Simulation summary

Compound	Space group	experimental value	Theory	Volume [Å³/atom]
Fe1 Mg1 Rh2	Fm$\bar{3}$m, No. 225	-	r2SCAN	14
Cd1 Ni4 Y1	F$\bar{4}$3m, No. 216	-	r2SCAN	14
CsGaCr2O8	P-3m1	-	r2SCAN	17
Rb2UF6	Immm	Rb2UF6 (Cmcm): volume = 17.70 Å³/atom (diffraction)	r2SCAN+U	19
Ag1 Cu2 Y5	I4/mcm, No. 140	-	r2SCAN	25
In2CrSe4	Imma	-	r2SCAN+rVV10	25
Ga1 H1 Si1 Sr1	P3m1, No. 156	volume = 19.00 Å³/atom (diffraction)	r2SCAN	19
Fe1 Mn1 O6 Ti2	P1, No. 1	-	r2SCAN+U	11
Fe1 Ni1 Si2 Y1	I$\bar{4}$m2, No. 119	-	r2SCAN	15
Cu1 Ni1 Pd6	P4/mmm, No. 123	-	r2SCAN	14
In1 La1 O6 Te1	P312, No. 149	-	r2SCAN	14
Ni5 Pt5 Rh2	C2/m, No. 12	-	r2SCAN	13
F5 Mo1 Pb1	C2/c, No. 15	-	r2SCAN+U	18
Cu1 Mn3 O8	R$\bar{3}$m, No. 166	-	r2SCAN+U+rVV10	10
Ca2InBi4	I4/mmm	-	r2SCAN+rVV10	32
LaMg3Ir	P21/m	-	r2SCAN	23
B2 Nb1	I4$_1$/amd, No. 141	-	r2SCAN	9
Y2Pd3PtAl4	P-4m2	-	r2SCAN	18
B2 Ba1 Pt8 Sr1	P6/mmm, No. 191	-	r2SCAN	17
Au6 Cs3 S5 Tl1	P31m, No. 157	-	r2SCAN+rVV10	31
Au1 La1 Pd1 Sr1	Amm2, No. 38	-	r2SCAN	27
Ga1 Si3 Sr2 Zn4	P$\bar{4}$m2, No. 115	-	r2SCAN	19
Mn1 Na3 Pu3 S8	R$\bar{3}$m, No. 166	-	r2SCAN	24
SrCa2PuSe4	P2/m	-	r2SCAN+rVV10	27